Simulation summary

Ni5F12 (space group P312) by r2SCAN+U → total magnetic moment per atom 0.00 μB per atom
La2CoMnO6 (lanthanum cobalt manganese oxide) (space group C2/m) by r²SCAN → total magnetic moment per atom 0.60 μB per atom; vs observed: La2CoMnO6 (P21/c): saturation moment per atom 0.568 μB (powder, 5 K, vibrating-sample magnetometry at 5 T)
AgPS3 (space group C2/m) by r2SCANh → total magnetic moment per atom 0.00 μB per atom
K2ZrO3 (potassium metazirconate) (space group C2/m) by r2SCAN+rVV10 → total magnetic moment per atom 0.00 μB per atom
Ba5Re3O15Cl (space group P6_3cm) by r²SCAN → total magnetic moment per atom 0.00 μB per atom
Rb3SbS3 (space group P2_13) by HSEsol → total magnetic moment per atom 0.00 μB per atom
NaTaF6 (sodium hexafluorotantalate) (space group Fm-3m) by r2SCAN0 → total magnetic moment per atom 0.00 μB per atom
U3Sb4 (space group I-43d) by r²SCAN → total magnetic moment per atom 0.34 μB per atom; vs observed: saturation moment per atom 0.686 μB (Th3P4 type)
CdS2 (space group Pnnm) by r²SCAN → total magnetic moment per atom 0.00 μB per atom
SrCoF4 (space group I4_1/a) by r2SCAN+U → total magnetic moment per atom 0.00 μB per atom
L12 MnPd3 (space group Pm-3m) by GGA-PBE → total magnetic moment per atom 1.17 μB per atom
CdZn2F6 (space group R-3) by r2SCAN+rVV10 → total magnetic moment per atom 0.00 μB per atom
ThB2C (space group R-3m) by r²SCAN → total magnetic moment per atom 0.00 μB per atom
LaCo2 (space group I4_1/amd) by r²SCAN → total magnetic moment per atom 0.78 μB per atom
LiCoAsO4 (lithium cobalt arsenate) (space group P2_1/c) by HSE → total magnetic moment per atom 0.00 μB per atom
PbCuO2 (space group P4/nmm) by r2SCAN+rVV10 → total magnetic moment per atom 0.00 μB per atom
LiTbCu2P2 (space group P-3m1) by r²SCAN (remark: 4f moments left out) → total magnetic moment per atom 0.00 μB per atom
Ru2O5 (space group C2/c) by r2SCAN+rVV10 → total magnetic moment per atom 0.00 μB per atom
K3BAs2 (space group C2/c) by GGA-PBE → total magnetic moment per atom 0.00 μB per atom
CsCd3AuTe4 (space group I-4m2) by r2SCAN+rVV10 → total magnetic moment per atom 0.00 μB per atom
LiAg3TiTe4 (space group P-43m) by r2SCAN+rVV10 → total magnetic moment per atom 0.00 μB per atom
ScAlCO (space group P-3m1) by r2SCAN+rVV10 → total magnetic moment per atom 0.00 μB per atom
CaZrF6 (calcium zirconium hexafluoride) (space group R-3) by r2SCAN+rVV10 → total magnetic moment per atom 0.00 μB per atom
Co4Be3Si (space group I4/mmm) by r²SCAN → total magnetic moment per atom 0.00 μB per atom